Calculated properties

TaHf₂Se₃Te₃ (P3m1), -4.5% (0001) biaxial strain by r²SCAN+D3(BJ) → volume 24.8 Å³/atom
NiCo₃Mo₂ (P6̄m2) by r2SCAN → volume 12.5 Å³/atom
In₂CdGeSbAs₃ (Cm), uniaxially strained by -0.75% along [010] by r2SCAN → volume 28.3 Å³/atom
SnMg₂GeAs₄ (I4̄) by r2SCAN → volume 26.1 Å³/atom
CuAsS (P3̄m1) by PBEsol+D3(BJ) → volume 18.3 Å³/atom [lab value: CuAsS (Pnma): volume 19.35 Å³/atom (298 K, diffraction)]
InLaTe₂ (R3m), uniaxially strained by +1% along [112̄0] by vdW-DF → volume 41.6 Å³/atom
Nb3Rh (Fm-3m) by MS2 → volume 16.5 Å³/atom [lab value: Nb3Rh (Pm-3n): volume 16.73 Å³/atom (diffraction)]
CuCo₂Nb (Fm3̄m) by LAK (remark: doubtful: a missing or small moment may come from starting with too little spin, or none) → volume 12.8 Å³/atom